DFT results

W2MoSi6 (space group C2/m), -1.5% biaxial strain in the (001) plane | PBE | V/N: 13.3 Å³/atom
Pd (space group Fm-3m), at 6 GPa | PBEsol | V/N: 14.2 Å³/atom; vs measured: Pd (Fm-3m) at ambient pressure: volume 14.75 Å³/atom (diffraction)